When RbCrF<sub>6</sub> (R-3, #148) (-2.4% biaxial strain in the (0001) plane) is calculated with HSEsol, the largest on-site spin moment is 0.885 Bohr magnetons, the ΔE vs. the undeformed cell is 1.767 meV per atom and the average in-plane stress (σ<sub>xx</sub> + σ<sub>yy</sub>)/2 (tensile > 0) is -0.857 GPa. When NiCoS<sub>2</sub> (P-4m2, #115) (+1% uniaxial strain along [100]) is calculated with HSE06 hybrid DFT (remark: doubtful: the cells may be in different spin or electronic states, so their differences needn't come from the stated change), the largest on-site spin moment is 2.415 Bohr magnetons. When MgVI<sub>4</sub> (P2/m, #10) is calculated with vdW-DF-cx, the largest on-site spin moment is 2.612 Bohr magnetons. We ran PBEsol+SOC on Rb<sub>4</sub>RuO<sub>4</sub> (C2/m, #12) and found that its largest on-site spin moment is 1.231 Bohr magnetons and its magnitude of the largest atomic orbital magnetic moment is 0.035 Bohr magnetons. When Sr2Mn2OSe2F2 (I4/mmm) is calculated with r2SCAN meta-GGA, the largest on-site spin moment is 4.133 Bohr magnetons. We ran GGA-PBEsol on NbFe2Ga (Fm-3m) (on the lattice of VFe2Ga) and found that its largest on-site spin moment is 0.000 Bohr magnetons. We ran HSE06 hybrid DFT on Ga₂Ag₃Dy (#191) (on the lattice of DyCu3Ga2) and found that its largest on-site spin moment is 4.544 Bohr magnetons. When SrCu<sub>2</sub>F<sub>6</sub> (P-31m, #162) is calculated with r2SCAN+rVV10, the largest on-site spin moment is 0.785 Bohr magnetons. We ran r2SCAN meta-GGA on Mg<sub>2</sub>Mn<sub>5</sub>STe<sub>6</sub> (R3m, #160) (on the lattice of Mg2Zn5STe6) and found that its largest on-site spin moment is 4.561 Bohr magnetons. We ran MVS on Fr2Mn2BrCl5 (Amm2) (remark: not the ground state) and found that its largest on-site spin moment is 4.544 Bohr magnetons. When SrCu<sub>3</sub>O<sub>4</sub> (Cmmm, #65) (-0.5% uniaxial strain along [010]) is calculated with HSE06 hybrid DFT (remark: doubtful), the largest on-site spin moment is 0.650 Bohr magnetons. We ran r2SCAN meta-GGA on RuLaBa₂O₆ (#2) (+0.5% biaxial strain in the (100) plane) (remark: not the ground state) and found that its largest on-site spin moment is 1.822 Bohr magnetons, its ΔE vs. the undeformed cell is 0.422 meV per atom and its average in-plane stress (σ<sub>xx</sub> + σ<sub>yy</sub>)/2 (tensile > 0) is 0.861 GPa. In experiments on unstrained RuLaBa2O6 (P-1), the ordered moment is 1.96 μB (powder, for Ru, neutron diffraction). We ran PBEsol+SOC on Gd<sub>6</sub>TeO<sub>12</sub> (R-3, #148) and found that its largest on-site spin moment is 6.733 Bohr magnetons and its magnitude of the largest atomic orbital magnetic moment is 0.016 Bohr magnetons. We ran HSE06 hybrid DFT on BeCuF<sub>4</sub> (P2<sub>1</sub>/c, #14) and found that its largest on-site spin moment is 0.846 Bohr magnetons. We ran HSE06 hybrid DFT on YCrF<sub>6</sub> (Fm-3m, #225) (on the lattice of YTiF6) and found that its largest on-site spin moment is 2.864 Bohr magnetons. We ran GGA-PBEsol on beta-cobalt(II) pyroarsenate (at 5 GPa) and found that its largest on-site spin moment is 2.513 Bohr magnetons. We ran r2SCAN+rVV10 on FeAuF<sub>6</sub> (R-3, #148) (-1.6% biaxial strain in the (10-10) plane) and found that its largest on-site spin moment is 4.005 Bohr magnetons, its ΔE vs. the undeformed cell is 1.437 meV per atom and its average in-plane stress (σ<sub>xx</sub> + σ<sub>yy</sub>)/2 (tensile > 0) is -1.127 GPa. When FeScF<sub>6</sub> (R-3, #148) (on the lattice of FeAuF6) is calculated with GGA-PBEsol, the largest on-site spin moment is 4.067 Bohr magnetons. When tetragonal copper nitroprusside (FeCuC<sub>5</sub>N<sub>6</sub>O) (-2.4% biaxial strain in the (001) plane) is calculated with PBEsol+U+SOC, the largest on-site spin moment is 0.694 Bohr magnetons and the magnitude of the largest atomic orbital magnetic moment is 0.110 Bohr magnetons. When NbCoPb (F-43m, #216) (on the lattice of NbIrPb) is calculated with GGA-PBEsol, the largest on-site spin moment is 0.000 Bohr magnetons. When AgMnInTe<sub>3</sub> (P1, #1) (-3% biaxial strain in the (100) plane) is calculated with HSE06 hybrid DFT, the largest on-site spin moment is 4.442 Bohr magnetons. When CdMn<sub>2</sub>TiO<sub>6</sub> (R3, #146) (on the lattice of CdMn2SnO6) is calculated with HSE06 hybrid DFT, the largest on-site spin moment is 4.393 Bohr magnetons. We ran r2SCAN+rVV10 on kutnohorite CaMnC<sub>2</sub>O<sub>6</sub> and found that its largest on-site spin moment is 4.420 Bohr magnetons. We ran MS1 on Sr<sub>2</sub>MnO<sub>2</sub>Cl<sub>2</sub> (I4/mmm, #139) and found that its largest on-site spin moment is 4.481 Bohr magnetons.